Task: estimate the DFT-PBEsol result for ordered CsLaTe0.5Se1.5 [P3m1].
Answer: elastic constant C13 20.60 GPa, elastic constant C33 54.64 GPa, elastic constant C44 18.43 GPa, Poisson's ratio (Hill average) 0.271, longitudinal speed of sound in a polycrystal 3.268 km/s and transverse speed of sound in a polycrystal 1.831 km/s

Task: estimate the DFT-r2SCAN result for AlRe8Ti3 [P3m1] (+3% (0001) biaxial strain, out-of-plane dimension fixed).
Answer: calculated band gap 0.00 eV

Q: What does PET-OMat-S (machine-learned potential) give for InTa2Se2S2 [Cm]?
A: The bulk modulus is 40 GPa.

Q: What does DFT-PBEsol give for Au6InSb [I4/mmm]?
A: The elastic constant C33 is 224.5 GPa, the elastic constant C44 is 27.01 GPa, the Poisson's ratio (Hill average) is 0.411, the longitudinal speed of sound in a polycrystal is 3.202 km/s, the transverse speed of sound in a polycrystal is 1.246 km/s and the elastic Debye temperature is 158.6 K.

Task: estimate the DFT (LDA) result for Heusler-type Mn3Si (remark: doubtful: it includes the strain energy of another functional's geometry).
Answer: formation energy -0.16 eV per atom
In the lab, it shows a formation enthalpy of -25.6 kcal/mol (298 K).

Q: What does DFT-PBEsol give for β-SnS [Cmcm] (biaxial ε_∥ = +2%, (010) plane)?
A: The energy relative to the unstrained cell is 7.505 meV/atom and the mean in-plane stress, positive in tension is 2.569 GPa.

Q: What does PET-OMat-S (machine-learned potential) give for InCoY [C2/m]?
A: The volume is 21.0 Å³ per atom.

Task: estimate the SevenNet-0 (machine-learned potential) result for ordered SrZr0.5Ti0.5O3 [C2/m] (remark: without LO-TO splitting).
Answer: highest zone-center phonon frequency 778 cm⁻¹

Q: What does DFT-r2SCAN give for RhCdF6 [R-3]?
A: The calculated band gap is 0.35 eV.

Q: What does GW (G₀W₀@HSE06) give for CrSbF6 [R-3]?
A: The calculated band gap is 6.01 eV.

Task: estimate the RPA@PBEsol result for Heusler GaMnCo2 (remark: doubtful: it includes the strain energy of another functional's geometry).
Answer: energy relative to the P4/mmm (form 1) structure -57.22 meV/atom

Q: What does DFT-r2SCAN give for ordered Mg0.5Zn0.5Te [Pm]?
A: The density is 4.601 g/cm³, the mean distance to the nearest neighbour is 2.684 Å, the lattice constant a is 7.290 Å, the lattice constant b is 8.877 Å, the lattice constant c is 7.693 Å and the β of the conventional cell is 90.01 °.

Q: What does DFT-r2SCAN give for Pt6MnLi5 [Immm] (remark: not the ground state)?
A: The longitudinal speed of sound in a polycrystal is 3.733 km/s, the transverse speed of sound in a polycrystal is 1.955 km/s and the elastic Debye temperature is 271.4 K.

Task: estimate the DFT (LDA) result for Ta4AlGe [I422].
Answer: formation energy -0.27 eV per atom

Task: estimate the TM result for SrHgIn3 [I4mm] (on the lattice of SrCuIn3).
Answer: calculated band gap 0.00 eV

Task: estimate the SCAN result for scheelite-type CaSeO4 (at the lattice parameters of CaMoO4).
Answer: calculated band gap 3.97 eV

Q: What does DFT-PBEsol give for MoTa3N2 [P-3m1] (P-3m1 ordering, 25% unlike pairs)?
A: The longitudinal speed of sound in a polycrystal is 5.521 km/s, the transverse speed of sound in a polycrystal is 2.796 km/s and the elastic Debye temperature is 397.6 K.

Q: What does optPBE-vdW give for ordered AgSn0.5Si0.5Te2 [Ama2]?
A: The calculated band gap is 0.00 eV.

Task: estimate the SevenNet-l3i5 (machine-learned potential) result for AlAgMg2 [P63/mmc].
Answer: formation energy -0.08 eV per atom

Q: What does DFT-r2SCAN give for cubic TiLaO3 [Pm-3m] (remark: without LO-TO splitting)?
A: The highest zone-center phonon frequency is 633 cm⁻¹.
As measured, TiLaO3 (Pnma) has a highest zone-centre phonon of 655 cm⁻¹ (300 K, polarized micro-Raman).

Q: What does DFT-HSE06 give for Mn16SnGe [C2/m] (+3.6% uniaxial strain along [010], other dimensions held) (remark: doubtful: the average over energy may be far from the value at the Fermi level itself, and can even change the other way)?
A: The density of states within about 0.4 eV of the Fermi level is 0.525 states/eV per atom.

Task: estimate the DFT-HSE06 result for Ga4InLiSe8 [P-42m] (remark: doubtful: it includes the strain energy of another functional's geometry).
Answer: formation energy -0.78 eV per atom

Task: estimate the PET-OMat-S (machine-learned potential) result for RuTiO3 [R-3m].
Answer: elastic constant C44 52.76 GPa, Poisson's ratio (Hill average) 0.446, longitudinal speed of sound in a polycrystal 5.830 km/s, transverse speed of sound in a polycrystal 1.826 km/s and elastic Debye temperature 276.6 K

Q: What does DFT-r2SCAN give for ordered CdS0.375Se0.5Te0.125 [P4/mmm]?
A: The density of states within about 0.4 eV of the Fermi level is 0.101 states/eV per atom.